DFT results

| Crystal | Space group | Case | Method | Remark | Result | lab value |
|---|---|---|---|---|---|---|
| YbFCl | P4/nmm | - | MACE-MPA-0 (machine-learned potential) | doubtful: it relaxed to a cell whose proportions differ from the given one's by over 8% | atomic volume 16.2 A^3/atom | - |
| PbO | Pm3̄m | - | PBEsol | - | atomic volume 15.7 A^3/atom | PbO (P4/nmm): volume = 19.83 Å³/atom (295 K, diffraction) |
| Ag₃PtSc₄ | P4/mmm | - | r2SCAN | - | elastic stiffness coefficient c33 122.9 GPa; elastic stiffness coefficient c44 47.02 GPa; ν (Hill average) 0.346; longitudinal sound speed in the polycrystalline material 4.414 km s⁻¹; shear sound speed (polycrystalline) 2.141 km s⁻¹; elastic Debye temperature θ_D 266.9 K | - |
| Pb₃Ni₂IrLa₃ | P6̄2m | - | PBEsol | - | N(E) within ~0.2 eV of E_F 0.493 states/eV per atom | - |
| PdPt3Se8 | R-3 | +1.6% biaxial strain in the (0001) plane | PBEsol | - | atomic volume 19.5 A^3/atom | - |
| BaSbAs | P2₁/m | - | AM05 | doubtful | N(E) within ~0.2 eV of E_F 0.319 states/eV per atom | - |
| Hg₃Cr | I4/mmm | - | mBEEF | not the ground state | atomic volume 21.1 A^3/atom | - |
| NiCo₃ | I4/mmm | at p = 2 GPa | PBEsol | doubtful | N(E) within ~0.2 eV of E_F 0.991 states/eV per atom | - |
| Li₂Mg₂Ca₃P₄ | P3̄m1 | - | GW (G0W0 from HSE06) | - | theoretical energy band gap 2.51 eV | - |
| ordered Cd₀.₂₅Hg₀.₅Zn₀.₂₅Te | I4̄ | -0.8% equibiaxial strain in (001) | SOGGA | - | atomic volume 32.1 A^3/atom | - |
| Nb₆Si₂BC | C2/m | - | TM | doubtful: it includes the strain energy of another functional's geometry | formation enthalpy -0.73 eV/atom | - |
| Fe7Al2 | P-3m1 | at 10 GPa | PBEsol | - | magnetic moment 1.41 μB per atom | - |
| SrHOF | P6₃mc | under +4.5% shear between [11̄00] and [112̄0] | WC | - | E(ε) − E(0) 0.972 meV/atom; stress in shear 0.495 GPa | - |
| YB₆ | Pm3̄m | [111] axis strained uniaxially by +2% | mBEEF | - | N(E) within ~0.2 eV of E_F 0.117 states/eV per atom; E(ε) − E(0) 1.171 meV/atom; stress along the uniaxial loading direction (positive for tension) 1.870 GPa | - |
| C₂H₁₂Ga₂N₂ | P2₁/c | under +2.25% shear between [001] and [010] | HSE06+BSE | - | exciton binding energy (lowest direct state) 1.303 eV; first bright exciton energy E_X 4.918 eV; n_BSE(589 nm) 1.837 | - |
| MnRu4CuGa2 | P4/mmm | - | PBEsol | doubtful | MAE (positive for easy axis) 0.035 meV/atom; MCA energy density (+ easy axis, − easy plane) 0.427 MJ/m³ | - |
| SrIn2As2 | R-3m | - | PBEsol | - | theoretical energy band gap 0.00 eV | - |
| MgZnSn2P4O16 | C2/m | +1.5% biaxial strain in the (001) plane | PBEsol | - | harmonic mean of the directional hole effective masses 2.053 mₑ; E(ε) − E(0) 3.777 meV/atom; avg. in-plane stress (+ = tension) 3.837 GPa | - |
| Co₄YNaO₈ | F4̄3m | under biaxial strain of -3% in the (001) plane, other dimensions fixed | PBEsol | doubtful | harmonic mean of the directional hole effective masses 4.549 mₑ | - |
| InB4N3P2 | R3m | - | HSE06 | - | theoretical energy band gap 0.00 eV | - |
| BiRuCa₂O₆ | C2/m | - | MS-B86bl | doubtful: it includes the strain energy of another functional's geometry | formation enthalpy -1.68 eV/atom | - |
| VNb₃Se₁₀ | Pm | +1% equibiaxial strain in (001) | rev-vdW-DF2 | - | theoretical energy band gap 0.00 eV | - |
| Sr4Cd5La | P4/mmm | - | SOGGA | - | atomic volume 30.6 A^3/atom | - |
| C₆H₂Br₂N₂O | P2₁2₁2₁ | - | GW (G0W0 from PBEsol) | - | theoretical minimum direct band gap 4.161 eV | - |
| Zn₃Hg₃CdTe₇ | R3m | - | r2SCAN | - | lattice constant a 4.502 Å; c lattice constant 77.63 Å; density 6.594 g/cc; mean nearest-neighbour (NN) spacing 2.728 Å; distance from cadmium to the closest atom in its first coordination shell 2.805 Å; maximum distance from Cd to its first-shell neighbors 2.820 Å | - |
| Ta3Nb2Fe | Cmmm | spins ferromagnetic | r2SCAN | - | N(E) within ~0.4 eV of E_F 1.036 states/eV per atom; spin polarization P close to the Fermi level 7.59 %; largest local spin magnetic moment μ_spin 1.862 Bohr magnetons | - |
| V11Mo | Immm | -0.75% uniaxial strain along [010] | PBEsol | - | atomic volume 13.1 A^3/atom | - |
| L12 Cu₃Pd | Pm3̄m | [111] axis strained uniaxially by -1% | MS2 | - | N(E) within ~0.2 eV of E_F 0.384 states/eV per atom; average band velocity magnitude at E_F 6.772 10⁵ m/s | - |
| C16H10O4S10 | P-1 | - | HSE06+D3(BJ) | - | atomic volume 13.2 A^3/atom | volume = 13.41 Å³/atom (110 K, diffraction) |
| TiMgGe₂O₇ | C2 | - | PBEsol | doubtful | electron effective mass m* 2.04 mₑ | - |
| cubic Na₃SbSe₄ | I4̄3m | - | PBEsol | - | atomic volume 25.4 A^3/atom | volume = 26.38 Å³/atom (diffraction) |
| BaSbH | P1 | +3% equibiaxial strain in (010) | r2SCAN | doubtful | electron effective mass m* 0.25 mₑ | - |